Calculated properties

compound  symmetry  system  method  remark  result  experiment
CrBr₂  P4₂/mnm  -  DFT (r2SCAN)  -  largest spin moment on one atom 3.675 μB  -
HAlO₂  Pnma  at the lattice parameters of HGaO₂  DFT (PBEsol)  without LO-TO splitting  highest zone-center phonon 2974 cm⁻¹  unstrained HAlO2 (boehmite, orthorhombic, Cmc21): highest zone-centre phonon 3290 cm⁻¹ (powder, 300 K, FTIR)
Al₁₀Ni₃Rh₂  P4/mmm  (001) plane strained biaxially by +1.5%  DFT (PBEsol)  -  volume 16 Å³ per atom  -
GaInS₂  Pmn2₁  -  RPBE+D3  -  volume 23 Å³ per atom  -
ReMoS₂Se₂  P3m1  -  vdW-DF-C09  -  density of states within about 0.2 eV of the Fermi level 0.493 states/eV per atom  -
AlGaP₂  P-4m2  (001) plane strained biaxially by +0.5%  DFT (PBE)  -  strain normal to the (001) plane -0.441 %  -
Ga5AlN6  Cm  +4.5% biaxial strain in the (100) plane, other dimensions held  GFN1-xTB (tight binding)  -  energy relative to the unstrained cell 34.27 meV/atom; mean in-plane stress, positive in tension 8.601 GPa  -
Ag2Cu3AuSn2  Pm  +1% biaxial strain in the (001) plane  CHGNet 0.3.0 (machine-learned potential)  doubtful: it relaxed to a cell whose proportions differ from the given one's by over 8%  energy relative to the unstrained cell 0.815 meV/atom; mean in-plane stress, positive in tension 0.722 GPa  -